Computed values

## A15 SnV<sub>3</sub> [Pm-3n], +1% biaxial strain in the (001) plane
LDA results
mean atomic volume: 14.5 Å^3/atom
experiment: unstrained SnV3 (Pm-3n): volume 15.35 Å³/atom (diffraction)

## cubic GaCo<sub>4</sub>Y [F-43m], -2% uniaxial strain along [001]
HSE06 results
wavenumber of the lowest-lying optical phonon at the Brillouin zone centre (negative if imaginary): 102.0 1/cm

## BeZnTe2 [I-42d]
LDA results
remark: doubtful: it includes the strain energy of another functional's geometry
formation energy from the elements: -0.36 eV per atom

## LaNiSn [P63/mmc]
PET-OMat-S (machine-learned potential) results
polycrystalline shear modulus in the Voigt-Reuss-Hill approximation: 10.64 GPa
Young's modulus (Voigt–Reuss–Hill average): 30.23 GPa
elastic stiffness coefficient c<sub>11</sub>: 95.92 GPa
elastic stiffness coefficient c<sub>12</sub>: 88.43 GPa
elastic stiffness coefficient c<sub>13</sub>: 58.20 GPa
elastic stiffness coefficient c<sub>33</sub>: 54.39 GPa

## Fr4SeS5 [Cm]
r2SCAN results
mean atomic volume: 37.4 Å^3/atom

## cubic AlNi [P2<sub>1</sub>3]
PBEsol results
average DOS within approximately ±0.2 eV of the Fermi level: 0.351 states/eV per atom

## Cu2Sb-type MnAlGe [P4/nmm]
LDA results
average DOS within approximately ±0.2 eV of the Fermi level: 0.606 states/eV per atom
spin polarization near the Fermi level: -29.11 %
maximum local spin moment: 2.037 μB
experiment: ordered moment 1.7 μB (Cu2Sb type, for Mn, M(I) site)

## monoclinic SrNa<sub>2</sub>I<sub>4</sub> [C2/m]
HSE06 results
calculated direct gap E<sub>g</sub>,dir: 4.658 eV

## cubic CaHe<sub>2</sub>TiF<sub>6</sub> [Fm-3m]
HSE06 results
calculated energy band gap: 7.13 eV

## rhombohedral Ag<sub>2</sub>MgBa [R-3m]
HSE12s results
mean atomic volume: 29.6 Å^3/atom

## Be2F3I [Cm]
r²SCAN+D3(BJ) results
formation energy from the elements: -2.67 eV per atom

## tetragonal NiPtFe [I4mm]
HSE06 results
remark: doubtful: it relaxed to a cell whose proportions differ from the given one's by over 8%
mean atomic volume: 13.1 Å^3/atom

## monoclinic Ga<sub>2</sub>AlP<sub>2</sub>Sb [Cm]
PBEsol results
remark: doubtful
low-frequency dielectric constant: 13.8

## tetragonal Zn<sub>2</sub>MgSSe<sub>2</sub> [I-4m2], +3% biaxial strain in the (100) plane
N12-SX results
calculated direct gap E<sub>g</sub>,dir: 2.806 eV

## LaNi2Ga [R-3m], on the lattice of LaNi2Si
rev-vdW-DF2 results
remark: doubtful: the average over energy may be far from the value at the Fermi level itself, and can even change the other way
average DOS within approximately ±0.2 eV of the Fermi level: 0.706 states/eV per atom

## tetragonal Al<sub>2</sub>CaTe<sub>4</sub> [I422], on the lattice of SrAl2Te4
HSE06 results
calculated energy band gap: 2.10 eV